* tetragonal perovskite BaTiO3, biaxial ε∥ = +1%, (100) plane: DFT-PBEsol (remark: without LO-TO splitting) highest-frequency Γ mode without LO–TO splitting 532 cm^-1 [measured: unstrained BaTiO3 (P4mm): highest zone-centre phonon 515 cm⁻¹ (single crystal, Raman)]
* MoAl2 (I4/mmm): DFT (r2SCAN) (remark: without LO-TO splitting) highest-frequency Γ mode without LO–TO splitting 317 cm^-1